{"compound": "Sn3Si5", "space_group": "R3m", "system": "+0.8% biaxial strain in the (0001) plane", "method": "GFN1-xTB (tight binding)", "elastic strain energy [meV per atom]": 1.046, "mean in-plane stress σ_∥ (positive = tensile) [GPa]": 0.854}
{"compound": "HfSi4C5", "space_group": "P3m1", "method": "PBEsol", "formation energy [eV per atom]": -0.14}
{"compound": "TaVSe5", "space_group": "Pm", "system": "under 9 GPa", "method": "LDA", "mass per unit volume [g/cc]": 8.156, "average nearest-neighbour interatomic distance [angstrom]": 2.400, "average Se-site bond length (first coordination sphere) [angstrom]": 2.482}
{"compound": "Zn4Se3Te", "space_group": "Cm", "system": "ε_[010] = +3%, uniaxial", "method": "PBE", "first-shell Te bond distance (max.) [angstrom]": 2.653, "mean transverse normal strain [%]": -0.847}
{"compound": "RuIr2Co", "space_group": "C2/m", "method": "BLYP", "magnetization M [μB per atom]": 0.31}
{"compound": "Fe4Co5Ni", "space_group": "Cmmm", "method": "SevenNet-0 (machine-learned potential)", "remark": "doubtful: it relaxed to a cell whose proportions differ from the given one's by over 8%", "mean atomic volume [Å3/atom]": 11.1}
{"compound": "Ag4CuNiGe2", "space_group": "Pmm2", "method": "PBE", "mass per unit volume [g/cc]": 9.019, "average nearest-neighbour interatomic distance [angstrom]": 2.698, "cell parameter a [angstrom]": 4.428, "unit-cell parameter b [angstrom]": 5.613, "c-axis lattice parameter [angstrom]": 5.178, "average Ge-site bond length (12 nearest neighbors) [angstrom]": 2.830}
{"compound": "HfZrGe2O8", "space_group": "Pmmm", "system": "+2% biaxial strain in the (001) plane", "method": "PET-OMAD-S+D3(BJ) (machine-learned potential)", "elastic strain energy [meV per atom]": 14.70, "mean in-plane stress σ_∥ (positive = tensile) [GPa]": 10.27}
{"compound": "YAlO3", "space_group": "Pnma", "method": "LDA", "remark": "doubtful: it includes the strain energy of another functional's geometry", "E − E(Pm-3m) [meV per atom]": -133.5}
{"compound": "AgScOS", "space_group": "P3m1", "method": "PBEsol", "mean atomic volume [Å3/atom]": 17.4}
{"compound": "CuPt-type InAlP2", "method": "MS2", "energy measured from that of the P3m1 ordering with an unlike-pair fraction of 17% [meV per atom]": -3.937}
{"compound": "ZrSi5C6", "space_group": "P31m", "method": "GFN1-xTB (tight binding)", "bulk modulus B_0 [GPa]": 186}
{"compound": "In2AlPSb2", "space_group": "P3m1", "method": "PBE", "single-crystal elastic constant C44 [GPa]": 22.31, "isotropic Poisson ratio (VRH)": 0.276, "empirical-model Hv [GPa]": 3.681, "longitudinal sound speed in the polycrystalline material [km/s]": 4.067, "polycrystalline shear wave velocity [km/s]": 2.263, "θ_D from elastic constants [K]": 239.2}
{"compound": "Mg2Cd3Zn3O8", "space_group": "P3m1", "system": "ε_[0001] = +1.2%, uniaxial", "method": "PBEsol", "calculated direct band gap [eV]": 0.271}
{"compound": "rhombohedral SbI3", "system": "under 4 GPa", "method": "PET-MAD-S 1.6+D3(BJ) (machine-learned potential)", "mean atomic volume [Å3/atom]": 34.3, "lab value": "SbI3 (R-3) at ambient pressure: volume = 42.20 Å³/atom (diffraction)"}
{"compound": "ZnGe2ZrO5", "space_group": "P3m1", "method": "rev-vdW-DF2", "mean atomic volume [Å3/atom]": 15.2}
{"compound": "β1-PdZn", "system": "ε_[001] = +1.6%, uniaxial", "method": "PET-MAD-S 1.6 (machine-learned potential)", "mean atomic volume [Å3/atom]": 14.0, "lab value": "unstrained PdZn (P4/mmm): volume = 14.06 Å³/atom (diffraction)"}
{"compound": "ScInN2", "space_group": "P4/mmm", "system": "uniaxial ε_[001] = +3%, ε_⊥ = 0", "method": "WC", "calculated bandgap energy [eV]": 0.36}
{"compound": "2H-WSe2", "method": "LDA", "mean atomic volume [Å3/atom]": 19.5, "lab value": "volume = 20.26 Å³/atom (diffraction)"}
{"compound": "GaAlP2", "space_group": "P-4m2", "method": "PET-OMAD-S (machine-learned potential)", "G_VRH [GPa]": 43.73, "polycrystalline Young's modulus (Hill) [GPa]": 111.1, "single-crystal elastic constant C11 [GPa]": 148.0, "single-crystal elastic constant C12 [GPa]": 32.85, "single-crystal elastic constant C13 [GPa]": 60.81, "single-crystal elastic constant C33 [GPa]": 120.2}
{"compound": "SiO2", "space_group": "Ima2", "method": "PBEsol", "mean atomic volume [Å3/atom]": 18.2, "lab value": "SiO2 (P3221): volume = 12.55 Å³/atom (diffraction)"}
{"compound": "IrPtNi2Si4", "space_group": "Pm", "system": "(100) biaxial strain, ε = +1.2%", "method": "MACE-MPA-0 (machine-learned potential)", "elastic strain energy [meV per atom]": 3.235, "mean in-plane stress σ_∥ (positive = tensile) [GPa]": 3.149}
{"compound": "SnO2", "system": "two-dimensional crystal, uniaxial ΔL/L_0 = +1% along the in-plane direction orthogonal to a shortest lattice vector", "method": "rSCAN", "ionization energy [eV]": 8.80}
{"compound": "PbNb2O6", "space_group": "R3", "system": "+1% biaxial strain in the (0001) plane", "method": "r²SCAN", "orientationally averaged effective hole mass (harmonic average) [m₀]": 2.365, "elastic strain energy [meV per atom]": 1.384, "mean in-plane stress σ_∥ (positive = tensile) [GPa]": 1.948}